| compound | symmetry | observed | functional | remark | formation energy from the elements [eV per atom] |
|---|---|---|---|---|---|
| LaIn3B4O12 | R32 | - | SevenNet-l3i5 (machine-learned potential) | - | -2.30 |
| Sc2AlInN4 | Pmm2 | - | PET-OMat-S+D3(BJ) (machine-learned potential) | - | -1.27 |
| chromium monophosphide | F-43m | CrP (Pnma): formation enthalpy = -124.2 kJ/mol, or -0.6434 eV/atom (298.15 K, chemical vapour transport equilibria) | PBEsol | - | 0.12 |
| lithium gallium oxide | P4_12_12 | - | MACE-MPA-0 (machine-learned potential) | - | -2.15 |
| ordered Mg0.25Zn0.75O | Cm | - | PBE | - | -1.72 |
| IrCoNiAl3 | P3m1 | - | SCAN | doubtful: it includes the strain energy of another functional's geometry | -0.88 |
| FeSi2 | P6/mmm | FeSi2 (β-lebeauite, Cmce): formation enthalpy = -19.4 kcal/mol (298 K) | PET-OMat-S (machine-learned potential) | - | 0.25 |
| Na2Sr2CS | P-6 | - | SevenNet-l3i5+D3(BJ) (machine-learned potential) | - | -0.39 |
| Co2PCl | R3m | - | LDA | doubtful: it relaxed to a cell whose proportions differ from the given one's by over 8% | -0.26 |
| In4PSb3 | P-4m2 | - | PBEsol | - | -0.08 |
| AgLiO | P63/mmc | - | optB88-vdW | - | -0.98 |
| Sc3Ga2Al3N8 | Cm | - | LDA | doubtful: it includes the strain energy of another functional's geometry | -1.53 |
| YZrFe4 | F-43m | - | r2SCAN | doubtful: it includes the strain energy of another functional's geometry | -0.05 |
| TiVO4 | Pmn2_1 | - | PBE | - | -2.66 |
| Pb2BiNbO6 | Pmm2 | - | LDA | doubtful: it includes the strain energy of another functional's geometry | -1.88 |
| ordered In0.5Ga0.5As | Cm | - | PBE | - | -0.26 |